* AuAg3O6 (space group P1, No. 1): HSE06 theoretical band gap 1.69 eV
* AgAlTiSe4 (space group I-4): HSE06 theoretical smallest direct gap 2.351 eV, hole mass (harmonic mean over directions) 1.076 m_e
* SiI4 (space group I-43m, No. 217): rev-vdW-DF2 onset of strong absorption (10 per μm) 3.108 eV, reflectance at 589 nm 15.34 %, refractive index at 589 nm 2.288, extinction coefficient at 589 nm 0.004, refractive index at 193 nm 1.746, extinction coefficient at 193 nm 0.570
* Al4Nb2La (space group I4/mmm, No. 139): MACE-MPA-0 (machine-learned potential) shear modulus (Hill average) 58.17 GPa, Young's modulus (Hill average) 147.3 GPa, elastic constant C11 165.0 GPa, elastic constant C12 78.60 GPa, elastic constant C13 64.05 GPa, elastic constant C33 202.0 GPa
* MgZn3S3Te (space group R3m): PET-OMat-S (machine-learned potential) bulk modulus 54 GPa
* Ni3Tl2Se4 (space group Fmmm, No. 69), +1.2% shear strain between [010] and [100]: HSE06 theoretical smallest direct gap 1.069 eV, energy relative to the unstrained cell 0.020 meV/atom, shear stress 0.116 GPa
* Pt2CuAl (space group P4/mmm): r2SCAN+D3(BJ)-ATM volume 13.7 Å³/atom
* KCl3 (space group R-3m, No. 166): PET-OMAD-S (machine-learned potential) energy of formation -1.05 eV/atom
* BiGdLaO2 (space group P4/mmm, No. 123): MACE-MPA-0 (machine-learned potential) lowest optical phonon at the zone centre (negative if imaginary) 29.59 cm⁻¹
* hexagonal WSi2, +1% uniaxial strain along [0001]: r2SCAN volume 13.4 Å³/atom; vs measured: unstrained WSi2 (I4/mmm): volume 13.48 Å³/atom (diffraction)
* PbGe2F6 (space group C2/m, No. 12): r2SCAN hole mass (harmonic mean over directions) 1.402 m_e
* Pt14VNb (space group P-1, No. 2): PBEsol density of states within about 0.4 eV of the Fermi level 0.914 states/eV per atom
* GaAl3Cd2Te8 (space group C2, No. 5): PBEsol energy of formation -0.38 eV/atom
* C6H9GaF3NO (space group P21/c, No. 14): rVV10 volume 9.7 Å³/atom
* SnKAs (space group P63mc, No. 186): HSE06@PBE theoretical band gap 0.68 eV; vs measured: optical gap 0.65 eV (from a Tauc plot for an indirect gap, at an unstated temperature, by diffuse reflectance)
* stannite Cu2ZnGeS4 (space group I-42m): BLYP onset of strong absorption (10 per μm) 1.688 eV, reflectance at 589 nm 26.44 %, refractive index at 589 nm 2.934, extinction coefficient at 589 nm 0.692, refractive index at 193 nm 2.534, extinction coefficient at 193 nm 1.710; vs measured: Cu2ZnGeS4 (phase not stated): refractive index 2.65 (at 886 nm, at photon energy 1.4 eV)
* Ta2PbBaS6 (space group P4/mmm, No. 123): HSE06 theoretical band gap 0.00 eV
* TiSc2As3 (space group P-3m1, No. 164): r2SCAN energy of formation -1.40 eV/atom
* AlIn3P3As (space group P3m1, No. 156), -2.25% biaxial strain in the (0001) plane: PBEsol volume 23.9 Å³/atom
* GeSe (space group P63/mmc, No. 194), at 2 GPa: LDA density of states within about 0.2 eV of the Fermi level 0.196 states/eV per atom, mean Fermi velocity 7.593 10⁵ m/s, enthalpy relative to the rocksalt structure 85.86 meV/atom
* VBaAsO6 (space group P-31m, No. 162): r2SCAN hole mass (harmonic mean over directions) 1.380 m_e, energy relative to the P312 order -15.90 meV/atom
* GaPb2NaO4 (space group I-42m, No. 121): r2SCAN energy of formation -1.48 eV/atom
* B-Ta2O5, +1.5% biaxial strain in the (001) plane: PBEsol theoretical smallest direct gap 3.220 eV; vs measured: unstrained Ta2O5 (Amm2): band gap 4.0 eV (powder, diffuse reflectance)
* NaCl-type InTe, +2.4% uniaxial strain along [111]: LDA volume 28.6 Å³/atom; vs measured: unstrained InTe (Fm-3m): volume 29.22 Å³/atom (diffraction)